At the DFT (PBEsol) level, a (10-10) surface slab of Ti<sub>3</sub>In (~10 Å thick, outermost In replaced by Sn) shows a mean NN distance of 2.827 Å, a thickness d from the bottommost to the topmost atom of 8.589 Å and a substituent–host nearest-neighbor distance in the film of 2.927 Å.
At the r²SCAN0 level, Zn<sub>2</sub>Mo<sub>3</sub>O<sub>8</sub> (P6<sub>3</sub>mc) (remark: doubtful: this method may have relaxed the cell to another structure than the given one) shows a calculated largest gap near E<sub>F</sub> of 2.687 eV and a calculated energy gap between occupied and unoccupied states of 2.687 eV. As measured, Zn2Mo3O8 (P63mc) has a band gap of 1.75 eV (polar hexagonal A2Mo3O8 (kamiokite type), single crystal, optical transmittance).